- (110) LiC₂HO₂ surface (P-1), t_film = 8.9 Å: DFT-HSE06 theoretical minimum direct band gap 4.676 eV
- (100) LaTi₂Rh₂ surface (I4/mmm), t_film = 6.4 Å: AM05 theoretical band gap 0.00 eV
- Sn₃Si₄ (C2/m), neutral Sn vacancy (site 3 of 3), supercell size: 42 atoms: DFT-HSE06 electronic density of states near the Fermi level (within about 0.4 eV) 0.120 states/eV per atom
- Nb₄Pd₅ (I4/mmm), neutral Pd vacancy (next to 4 Nb and 8 Pd), supercell size: 27 atoms: r²SCAN+SOC electronic density of states near the Fermi level (within about 0.4 eV) 0.800 states/eV per atom
- Ru₃RhAl₄ (P4/mmm), Al-site Zn (next to 4 Rh and 4 Ru), 1 out of 16: DFT-r2SCAN ΔE_sub 1.63 eV
- (110) Ca₂AgIn surface (Pmma), t_film = 9.1 Å: DFT-PBEsol surface energy γ 0.79 J/m2
- TiBrCl (Cm): r²SCAN+D3(BJ) (remark: doubtful) electron effective mass 1.14 m_e
- NbCl₃Br (C2/m), neutral Cu at an interstitial site, supercell size: 30 atoms: r²SCAN+D3(BJ) M_tot per cell 1 μ_B, maximum site-projected spin moment 0.330 μ_B
- (100) Au₂In₂Bi surface (Cmc2₁), t_film = 8.6 Å: DFT-r2SCAN ⟨d_NN⟩ 2.815 Å, vertical distance between the film's topmost and bottommost nuclei 7.331 Å, shortest interatomic contact 2.747 Å
- (11-20) Ge₄C surface (R-3m), t_film = 5.6 Å: DFT-PBEsol electronic density of states near the Fermi level (within about 0.2 eV) 0.330 states/eV per atom
- ZnAl₆SnN₈ (P-42m), Al-site Ga (site 3 of 3), 1 out of 12: GW (G0W0@HSE06) theoretical largest energy gap near the Fermi level 3.703 eV, theoretical E_gap (HOMO-LUMO) 3.703 eV
- BaMn₂C₂ (I4/mmm): SevenNet-0 (machine-learned potential) (remark: without LO-TO splitting) highest optical phonon frequency at Γ 522 cm-1
- Y₃Cu (P4/mmm): DFT-PBEsol mean atomic volume 25.7 A^3/atom
- zirconium orthogermanate (ZrGeO₄) (I4₁/amd): rigid-ion Morse (force field) K_0 234 GPa; vs experiment: ZrGeO4 (I41/a): bulk modulus = 238 GPa (high-pressure angle-dispersive powder X-ray diffraction)
- (100) RhAsP surface (P2₁/c), t_film = 10.9 Å: DFT-PBEsol surface energy γ 1.19 J/m2
- Ba₂Pt₃PdGa₄ (C222), Ga-site Pb (site 2 of 3), 1 out of 12: TM (remark: doubtful: it includes the strain energy of another functional's geometry) ΔE_sub 0.83 eV
- UB2C (Pmma), (001) surface, 12.2 Å film: r²SCAN+D4 theoretical band gap 0.00 eV; vs experiment: bulk UB2C (β, rhombohedral, R-3m): band gap = 0 eV (a metal, no gap)
- In3GaTe2Se2 (P3m1), neutral Se vacancy (site 1 of 4), 48-atom cell, from the pure elements: MACE-MPA-0+D3(BJ) (machine-learned potential) formation enthalpy 2.25 eV
- CuNi₂Ag₃Al₂ (Pmm2): EAM (force field) ΔE_mix vs. Pmm2 Cu₃Ag₃Al₂ and Pmm2 Ni₃Ag₃Al₂ 2.17 meV/atom
- (010) RhPd₅ surface (Cmmm), t_film = 11.6 Å: SG4 (remark: doubtful: it includes the strain energy of another functional's geometry) surface energy γ 1.90 J/m2
- (10-10) CsKNaP surface (P-3m1), t_film = 4.5 Å: HSE12s theoretical minimum direct band gap 0.363 eV
- monoclinic sodium aluminum hexafluoride, Al-site Pb, 1 out of 4: r²SCAN+rVV10 M_tot per cell 1 μ_B, maximum site-projected spin moment 0.235 μ_B
- Ru₂Cu₃Pt₅Al₄ (Amm2): r²SCAN+SOC electronic density of states near the Fermi level (within about 0.4 eV) 0.629 states/eV per atom
- La₄Pd₂Sn₅ (C2/m), La-site Y (15-fold site), 1 out of 12: DFT-r2SCAN unit-cell edge length a 14.74 Å, length of lattice vector b 4.672 Å, length of lattice vector c 11.28 Å, average distance from the dopant site to its 15 nearest neighbors 3.577 Å, relative change in volume per atom -0.775 %